DFT results

| formula | symmetry | case | observed | theory | work function [eV] |
|---|---|---|---|---|---|
| HfReSi | P-62m, no. 189 | (10-10) surface plane, 12.0 Å film | - | r2SCAN | 4.26 |
| CrFeCoSi | F-43m, no. 216 | (110) surface plane, 4.0 Å film | - | revPBE | 4.36 |
| Pd | Fm-3m | (111) surface, 8.9 Å film | work function = 5.55 eV ((111) face) | RPBE | 5.06 |
| TaN (tantalum(III) nitride) | - | thin (10-10)-oriented layer, about 8 Å thick, with Zr for the outermost Ta | - | PBEsol | 3.60 |